DFT results

Compound; Symmetry; Case; Functional; Remark; Result; experiment
antifluorite Ir2P; -; -; DFT (PBEsol); -; E_f -0.43 eV atom⁻¹; -
Hf4S7Se; P3m1, No. 156; -; rev-vdW-DF2; -; orientationally averaged effective hole mass (harmonic average) 0.299 m0; -
Al3PAsSb; Cm, No. 8; +4.5% equibiaxial strain in (001); GW (G0W0@PBE); -; computed minimum vertical band gap 1.689 eV; -
Pb2HfZrO6; Fm-3m; -; DFT (PBEsol); -; E_f -2.55 eV atom⁻¹; -
InGaN2; Cm, No. 8; ε = +1.6% along [100], all other strain components zero; PBE0@PBE; -; computed minimum vertical band gap 1.803 eV; In0.5Ga0.5N (alloy, wurtzite, P63mc): band gap = 1.75 eV (film, 295 K, optical absorption)
GePb2O6; C2; -; DFT (PBE); -; me* 0.20 m0; -
L12 Pt3Ga; -; uniaxial strain ∥ [001]: +1.5%; MACE-MPA-0 (machine-learned potential); -; "strain energy 1.255 meV/atom; axial stress under uniaxial loading (tensile positive) 1.774 GPa"; -
galena (PbS); Fm-3m; +1.2% uniaxial strain along [001]; DFT (PBEsol); without LO-TO splitting; highest-frequency Γ mode without LO–TO splitting 79 cm-1; unstrained PbS (Fm-3m): highest zone-centre phonon = 65.04 cm⁻¹ (300 K, zone-centre TO phonon)
rhombohedral Sb2Se3; -; -; SevenNet-0+D3(BJ) (machine-learned potential); -; E_f -0.31 eV atom⁻¹; Sb2Se3 (Pnma): formation enthalpy = -127.9 kJ/mol, or -0.2651 eV/atom (powder, 298.15 K, direct-synthesis block calorimetry)
ZrSSe; P3m1; -1.2% uniaxial strain along [11-20]; GFN1-xTB (tight binding); doubtful: it relaxed to a cell whose proportions differ from the given one's by over 8%; lowest Γ-point phonon frequency excluding acoustic modes (imaginary reported as negative) 123.6 cm-1; -
Ti4VCN4; R3m, No. 160; -; PW91; -; computed energy band gap 0.00 eV; -
Sc2InAlN4; R-3m, No. 166; +2.4% equibiaxial strain in (0001); PET-OMat-S+D3(BJ) (machine-learned potential); -; mean atomic volume 11.2 Å³ per atom; -